crystal, space group, system, method, remark, result, observed
PdCo2B, Pnma, -, SCAN, -, density of states within about 0.4 eV of the Fermi level 0.568 states/eV per atom; spin polarisation near the Fermi level -46.70 %; largest spin moment on one atom 1.536 μB, -
Sc2GaAlO6, Cm, on the lattice of In2GaAlO6, r2SCAN+rVV10, -, mean electron effective mass 0.46 m_e, -
Sn3GeO8, Immm, +0.5% biaxial strain in the (100) plane, TPSS, -, hole mass (harmonic mean over directions) 1.391 m_e, -
Mg3SeTe2, Imm2, "+2.25% biaxial strain parallel to (010), zero out-of-plane strain", HSE06@PBE, -, calculated band gap 2.77 eV, -
ordered Sn0.25Si0.25Ge0.5, P3m1, [11-20] axis strained uniaxially by +3%, LDA, -, calculated band gap 0.00 eV, -
hexagonal diamond Si, P63/mmc, -, MACE-MPA-0 (machine-learned potential), -, volume 20.6 Å³/atom, Si (Fd-3m): volume 20.02 Å³/atom (diffraction)
Ga2AlP3 (gallium aluminum phosphide), P3m1, -, GW (G₀W₀@PBEsol), -, calculated smallest direct gap 2.844 eV, -
ordered Hf0.5Zr0.5N, P4/mmm, [100] axis strained uniaxially by +2%, PBEsol, -, "density of states within about 0.2 eV of the Fermi level 0.305 states/eV per atom; mean Fermi velocity 10.14 10⁵ m/s; energy relative to the unstrained cell 4.825 meV/atom; uniaxial stress, positive in tension 6.874 GPa", -
4H-SiC, -, relaxed from P63mc, PBEsol, -, energy relative to the Cm structure -268.7 meV/atom, -
Sr2HfSnO6 (strontium hafnium tin oxide), P4/mmm, -, PBEsol, -, volume 13.6 Å³/atom, -
alpha-GeTe, -, -, PBE, without LO-TO splitting, highest zone-center phonon frequency 140 cm-1, highest zone-centre phonon 123 cm⁻¹ (Raman)
WNbS2Se2, -, "nanosheet, biaxially strained in plane by +0.75%", LDA, -, density of states within about 0.2 eV of the Fermi level 0.575 states/eV per atom, -